Simulation summary

potassium (K) (No. 229); DFT-PBEsol (remark: doubtful); lattice constant a 5.149 Å; mean distance to the nearest neighbour 4.459 Å [experiment: a = 5.25 Å (bcc)]
BeZn3Se4 (No. 215); hybrid DFT (HSE06); lattice constant a 5.562 Å; density 5.029 g/cm³; mean distance to the nearest neighbour 2.340 Å; shortest distance from Se to its first shell of neighbours 2.269 Å; longest distance from Se to its first shell of neighbours 2.458 Å
Ge2SnS3 (No. 164); DFT (r2SCAN); lattice constant a 3.901 Å; lattice constant c 9.630 Å; density 4.711 g/cm³; mean distance to the nearest neighbour 2.743 Å
CuIrSnSe4 (No. 74); DFT (r2SCAN); lattice constant a 7.569 Å; lattice constant b 7.605 Å; lattice constant c 10.66 Å; density 7.475 g/cm³; mean distance to the nearest neighbour 2.487 Å
AgHF2 (P63/mmc), +2.4% biaxial strain in the (0001) plane; hybrid DFT (HSE06); lattice constant a 3.908 Å; lattice constant c 9.063 Å; density 4.068 g/cm³; mean distance to the nearest neighbour 1.480 Å; shortest distance from F to its first shell of neighbours 1.131 Å; longest distance from F to its first shell of neighbours 1.131 Å
Nb3B4 (No. 71), +1.6% biaxial strain in the (010) plane; DFT (r2SCAN); lattice constant a 3.194 Å; lattice constant b 3.268 Å; lattice constant c 14.32 Å; density 7.154 g/cm³; mean distance to the nearest neighbour 2.090 Å; shortest distance from Nb to its first shell of neighbours 2.379 Å [experiment: Nb3B4 (Immm): a = 3.137, b = 3.305, c = 14.82 Å (diffraction, on the paper's own axes); unstrained Nb3B4 (Immm): density 7.277 g/cm³ (X-ray density)]
ScBiS3 (No. 11); DFT (r2SCAN); lattice constant a 6.395 Å; lattice constant b 3.841 Å; lattice constant c 11.02 Å; density 4.480 g/cm³; mean distance to the nearest neighbour 2.584 Å
CdCr2SnO6 (No. 146); DFT-PBEsol; lattice constant a 5.246 Å; lattice constant c 13.72 Å; density 6.567 g/cm³; mean distance to the nearest neighbour 1.993 Å
La2CoSiGe (No. 8), -0.8% uniaxial strain along [100]; DFT (r2SCAN); lattice constant a 11.07 Å; lattice constant b 4.198 Å; lattice constant c 10.97 Å; density 6.406 g/cm³; mean distance to the nearest neighbour 2.626 Å; shortest distance from Ge to its first shell of neighbours 2.467 Å
MoMn3Pd12 (No. 123), at 6 GPa; DFT-PBEsol; lattice constant a 3.828 Å; lattice constant c 15.31 Å; density 11.38 g/cm³; mean distance to the nearest neighbour 2.686 Å; shortest distance from Mo to its first shell of neighbours 2.692 Å; longest distance from Mo to its first shell of neighbours 2.707 Å
PbCdSe2 (No. 186); DFT (r2SCAN); lattice constant a 4.247 Å; lattice constant c 15.65 Å; density 6.490 g/cm³; mean distance to the nearest neighbour 2.722 Å; shortest distance from Cd to its first shell of neighbours 2.666 Å; longest distance from Cd to its first shell of neighbours 2.670 Å
Ge6SiC (P3m1); DFT (r2SCAN); lattice constant a 3.814 Å; lattice constant c 12.55 Å; density 4.999 g/cm³; mean distance to the nearest neighbour 2.265 Å; shortest distance from C to its first shell of neighbours 1.986 Å; longest distance from C to its first shell of neighbours 1.986 Å
α-nickel molybdate; hybrid DFT (HSE06); lattice constant a 9.600 Å; lattice constant b 8.785 Å; lattice constant c 7.629 Å; density 4.941 g/cm³; mean distance to the nearest neighbour 1.818 Å; β of the conventional cell 114.0 ° [experiment: a = 9.566, b = 8.734, c = 7.649 Å (single crystal, 298 K, X-ray diffraction, on the paper's own axes)]
In3P2Sb (No. 139), at 2 GPa; DFT (r2SCAN); lattice constant a 4.023 Å; lattice constant c 16.89 Å; density 6.418 g/cm³; mean distance to the nearest neighbour 2.710 Å; shortest distance from Sb to its first shell of neighbours 2.845 Å; longest distance from Sb to its first shell of neighbours 2.973 Å
Sr2Pd4As3 (I-4m2), at 6 GPa; DFT (r2SCAN); lattice constant a 4.250 Å; lattice constant c 19.65 Å; density 7.728 g/cm³; mean distance to the nearest neighbour 2.608 Å; shortest distance from As to its first shell of neighbours 2.371 Å; longest distance from As to its first shell of neighbours 2.871 Å
CdZn3Se4 (No. 121); DFT-PBEsol; lattice constant a 5.754 Å; lattice constant c 11.47 Å; density 5.459 g/cm³; mean distance to the nearest neighbour 2.466 Å
C18H8N4O2 (No. 12); HSE06+D3; lattice constant a 10.42 Å; lattice constant b 15.92 Å; lattice constant c 3.823 Å; density 1.644 g/cm³; mean distance to the nearest neighbour 1.199 Å; β of the conventional cell 95.83 ° [experiment: a = 10.591, b = 16.035, c = 3.802 Å (296 K, X-ray diffraction, on the paper's own axes)]
TiTa4 (No. 69); DFT (r2SCAN); lattice constant a 3.311 Å; lattice constant b 4.637 Å; lattice constant c 23.33 Å; density 14.31 g/cm³; mean distance to the nearest neighbour 2.848 Å
Nb3Ru5Ni4 (Pmmm), -1% biaxial strain in the (100) plane; DFT (r2SCAN); lattice constant a 3.839 Å; lattice constant b 3.792 Å; lattice constant c 10.97 Å; density 10.60 g/cm³; mean distance to the nearest neighbour 2.626 Å; shortest distance from Nb to its first shell of neighbours 2.611 Å
Ni2Pd4Cu3Sn3 (P3m1); DFT (r2SCAN); lattice constant a 4.369 Å; lattice constant c 10.73 Å; density 10.21 g/cm³; mean distance to the nearest neighbour 2.584 Å
C7H6ClN3O4S2 (No. 1); r²SCAN+D3(BJ); lattice constant a 4.846 Å; lattice constant b 6.320 Å; lattice constant c 8.854 Å; density 1.909 g/cm³; mean distance to the nearest neighbour 1.251 Å [experiment: a = 4.875, b = 6.401, c = 8.98 Å (single crystal, 293 K, single-crystal X-ray diffraction, on the paper's own axes)]
Mg6SeS2Te3 (No. 157), +1% biaxial strain in the (0001) plane; hybrid DFT (HSE06); lattice constant a 7.559 Å; lattice constant c 6.962 Å; density 3.238 g/cm³; mean distance to the nearest neighbour 2.564 Å; shortest distance from Te to its first shell of neighbours 2.735 Å; longest distance from Te to its first shell of neighbours 2.808 Å
Ga2Al4N3As3 (Cm), -2% uniaxial strain along [010]; DFT (r2SCAN); lattice constant a 18.75 Å; lattice constant b 3.463 Å; lattice constant c 6.219 Å; density 4.484 g/cm³; mean distance to the nearest neighbour 2.058 Å; shortest distance from As to its first shell of neighbours 2.304 Å
Ba3Mg2Cu2Bi4 (P-3m1), +2% biaxial strain in the (0001) plane; DFT (r2SCAN); lattice constant a 4.882 Å; lattice constant c 17.64 Å; density 6.492 g/cm³; mean distance to the nearest neighbour 3.082 Å; shortest distance from Ba to its first shell of neighbours 3.576 Å; strain normal to the (0001) plane -1.306 %
RbCuGe2 (No. 131); hybrid DFT (HSE06); lattice constant a 6.648 Å; mean distance from the Ge site to its first shell of neighbours 2.144 Å
Ga2SeTe2 (No. 44), +0.75% uniaxial strain along [100]; hybrid DFT (HSE06); lattice constant a 4.179 Å; lattice constant b 12.21 Å; lattice constant c 5.974 Å; density 5.161 g/cm³; mean distance to the nearest neighbour 2.473 Å; shortest distance from Te to its first shell of neighbours 2.649 Å
AgCuZn4 (No. 12), -3% biaxial strain in the (100) plane; DFT (r2SCAN); lattice constant a 9.324 Å; lattice constant b 3.307 Å; lattice constant c 5.615 Å; density 8.713 g/cm³; mean distance to the nearest neighbour 2.594 Å; shortest distance from Zn to its first shell of neighbours 2.573 Å
Ta6NbWC4N4 (No. 42); DFT (r2SCAN); lattice constant a 5.743 Å; lattice constant b 5.952 Å; lattice constant c 20.58 Å; density 13.85 g/cm³; mean distance to the nearest neighbour 2.219 Å; shortest distance from W to its first shell of neighbours 2.233 Å
C6H8Al2O4 (No. 2), at 3 GPa; rVV10; lattice constant a 4.944 Å; lattice constant b 4.892 Å; lattice constant c 7.489 Å; density 1.879 g/cm³; mean distance to the nearest neighbour 1.156 Å; shortest distance from Al to its first shell of neighbours 1.749 Å
Sc6Ga2N (No. 225); DFT (r2SCAN); lattice constant a 8.775 Å; density 4.160 g/cm³; mean distance to the nearest neighbour 2.369 Å
anti-ThCr2Si2-type Er2BiO2, at 2.5 GPa; DFT-PBEsol; lattice constant a 3.772 Å; lattice constant c 13.36 Å; density 10.05 g/cm³; mean distance to the nearest neighbour 2.442 Å; mean distance from the Er site to its 4 nearest neighbours 2.181 Å [experiment: Er2BiO2 (I4/mmm) at ambient pressure: a = 3.845 Å (powder)]
strontium (Sr) (No. 229); DFT (r2SCAN); lattice constant a 4.812 Å; density 2.612 g/cm³; mean distance to the nearest neighbour 4.167 Å; shortest distance from Sr to its first shell of neighbours 4.167 Å; longest distance from Sr to its first shell of neighbours 4.167 Å [experiment: a = 4.85 Å (γ, cI2), density 2.52 g/cm³ (γ, bcc, high-temperature phase, actual measurement temperature unclear)]